Calculations on Sn₄TeS₇ (space group P3m1, No. 156) (+3% (0001) biaxial strain, out-of-plane dimension fixed) with r2SCAN-L yield a mh* (harmonic average over directions) of 2.510 m_0.

Calculations on Heusler Co₂MnSb (space group Fm3̄m, No. 225) with PBEsol+DMFT yield a largest screened d-shell local moment in the paramagnetic phase of 3.560 μ_B and a largest instantaneous d-shell magnetic moment of 3.702 μ_B.

Calculations on MnS₂ (space group P6₃mc, No. 186) with LDA+SOC yield an electronic DOS in a window of about ±0.2 eV centered on the Fermi energy of 0.650 states/eV per atom, a highest spin moment of any atom of 2.600 μ_B and a maximum magnitude of the site-projected orbital moment of 0.003 μ_B. Measurements on MnS2 (Pa-3) find an ordered moment of 5 μB (for Mn, 4.2 K).

Calculations on B11 TiAu (space group P4/nmm) (+1.6% uniaxial strain along [001]) with r2SCAN yield a cell volume per atom of 17 Å³/atom. When unstrained TiAu (Pm-3m) is measured, the volume is 17.23 Å³/atom (diffraction).

Calculations on SnNiCo₂ (space group P4/mmm, No. 123) with MACE-MPA-0 (machine-learned potential) (remark: doubtful: it relaxed to a cell whose proportions differ from the given one's by over 8%; without LO-TO splitting) yield a highest optical phonon frequency at Γ of 235 cm⁻¹.

Calculations on Au2InBi3 (space group P4/mmm) with PET-OMAD-S (machine-learned potential) yield a single-crystal elastic constant C44 of 15.76 GPa, a Poisson's ratio νH in the Hill approximation of 0.440, an isotropic aggregate VP of 2.462 km s⁻¹, a transverse acoustic velocity vT in polycrystalline form of 0.804 km s⁻¹ and a θD from elastic constants of 93.50 K.

Calculations on SrN6 (space group P21/m) with r2SCAN yield an a-axis lattice constant of 5.305 Å, a lattice parameter b of 4.039 Å, a cell parameter along the c axis of 9.441 Å, a calculated density of 2.852 g/cm^3, a mean nearest-neighbour distance of 1.393 Å and a conventional-cell β of 98.78 degrees. Experimentally, SrN6 (Fddd) has a density of 2.73 g/cm³.

Calculations on C₅OsSe₅ (space group C2/c, No. 15) (using the C₅FeSe₅ cell parameters) with HSE06 yield a theoretical minimum direct band gap of 1.859 eV.